DFT results

[MACE-MPA-0 (machine-learned potential)] Ca2AlNbO6 (P4/mmm): elastic constant C44 = 72.06 GPa
[rigid-ion Morse (force field)] CaAl2TiO6 (P4/mmm): elastic constant C44 = 54.90 GPa, Poisson's ratio (Hill average) = 0.362, longitudinal speed of sound in a polycrystal = 8.338 km/s, transverse speed of sound in a polycrystal = 3.876 km/s, elastic Debye temperature = 603.3 K
[DFT-PBE] PbGe (F-43m), at the lattice parameters of PbSn: elastic constant C44 = 15.40 GPa
[GFN1-xTB (tight binding)] WZ InAs: elastic constant C44 = 11.27 GPa, Poisson's ratio (Hill average) = 0.373, Vickers hardness (empirical estimate) = 2.215 GPa, longitudinal speed of sound in a polycrystal = 3.599 km/s, transverse speed of sound in a polycrystal = 1.618 km/s, elastic Debye temperature = 178.7 K; vs lab value: InAs (F-43m): Poisson's ratio 0.282 (isotropic average of measured elastic constants), Knoop hardness 381 kgf/mm², or 3.74 GPa (300 K), longitudinal speed of sound 4.28 km/s, transverse speed of sound 2.35 km/s; InAs (sphalerite, F-43m): Debye temperature 249 K
[DFT-PBE] Fe (Fm-3m) (remark: doubtful): elastic constant C44 = 241.7 GPa, Poisson's ratio (Hill average) = 0.247, longitudinal speed of sound in a polycrystal = 7.582 km/s, transverse speed of sound in a polycrystal = 4.397 km/s, elastic Debye temperature = 666.8 K; vs lab value: Fe (Im-3m): longitudinal speed of sound 5950 m/s (298 K, electrolytic iron), Debye temperature 453 K (calorimetric, fit to whole heat capacity curve); Fe (bcc, Im-3m): transverse speed of sound 3226 m/s (polycrystal); Fe (phase not stated): Poisson's ratio 0.284 (120 K)
[r2SCAN+rVV10] Mg3Cd (Pm-3m): elastic constant C44 = 26.93 GPa, Poisson's ratio (Hill average) = 0.323, longitudinal speed of sound in a polycrystal = 4.375 km/s, transverse speed of sound in a polycrystal = 2.235 km/s, elastic Debye temperature = 268.8 K; vs lab value: Mg3Cd (P63/mmc): Debye temperature 290 K (measured at about half the Debye temperature)
[Stillinger-Weber (force field)] alpha-GaN: elastic constant C44 = 97.13 GPa, Poisson's ratio (Hill average) = 0.281, Vickers hardness (empirical estimate) = 15.96 GPa, longitudinal speed of sound in a polycrystal = 7.568 km/s, transverse speed of sound in a polycrystal = 4.179 km/s, elastic Debye temperature = 614.5 K; vs lab value: C44 105 GPa (wurtzite, single crystal, bulk), Poisson's ratio 0.23 (wurtzite), nanoindentation hardness 15.5 GPa (wurtzite, 300 K), longitudinal speed of sound 7.799 km/s (single crystal, average of measured single-crystal elastic constants), transverse speed of sound 4.444 km/s (single crystal, average of measured single-crystal elastic constants), Debye temperature 636 K (wurtzite, 0 K, from elastic constants, derived from measured elastic constants)
[PET-OMAD-S (machine-learned potential)] CaPbS2 (P4/mmm): elastic constant C44 = 19.30 GPa, Poisson's ratio (Hill average) = 0.266, longitudinal speed of sound in a polycrystal = 4.293 km/s, transverse speed of sound in a polycrystal = 2.424 km/s, elastic Debye temperature = 277.3 K
[PET-MAD-S 1.6+D3(BJ) (machine-learned potential)] ordered In0.25Ga0.75S (P3m1): elastic constant C44 = 11.06 GPa, Poisson's ratio (Hill average) = 0.261
[PET-OMAD-S (machine-learned potential)] NbSiC2 (P6_3mc): elastic constant C44 = 47.56 GPa
[SevenNet-l3i5 (machine-learned potential)] Li2VNbO6 (P4/m): elastic constant C44 = 63.11 GPa
[SevenNet-l3i5 (machine-learned potential)] ordered In0.5Al1.5O3 (R-3): elastic constant C44 = 68.79 GPa, Poisson's ratio (Hill average) = 0.256, longitudinal speed of sound in a polycrystal = 8.049 km/s, transverse speed of sound in a polycrystal = 4.613 km/s, elastic Debye temperature = 699.6 K
[DFT-PBEsol] Ga3As2Sb (P3m1): elastic constant C44 = 33.24 GPa, Poisson's ratio (Hill average) = 0.254, Vickers hardness (empirical estimate) = 5.466 GPa, longitudinal speed of sound in a polycrystal = 4.507 km/s, transverse speed of sound in a polycrystal = 2.589 km/s, elastic Debye temperature = 294.2 K
[PET-OMAD-S (machine-learned potential)] Cs2CuAsBr6 (P4/mmm): elastic constant C44 = 13.84 GPa
[DFT-r2SCAN] Pb2HgS2Te (P3m1): elastic constant C44 = 13.54 GPa, Poisson's ratio (Hill average) = 0.372, longitudinal speed of sound in a polycrystal = 2.293 km/s, transverse speed of sound in a polycrystal = 1.034 km/s, elastic Debye temperature = 110.2 K
[DFT-PBEsol] CuAu-ordered GaAs0.5Sb0.5 (P-4m2) (remark: doubtful): elastic constant C44 = 42.34 GPa, Poisson's ratio (Hill average) = 0.270, Vickers hardness (empirical estimate) = 4.849 GPa, longitudinal speed of sound in a polycrystal = 4.322 km/s, transverse speed of sound in a polycrystal = 2.426 km/s, elastic Debye temperature = 272.8 K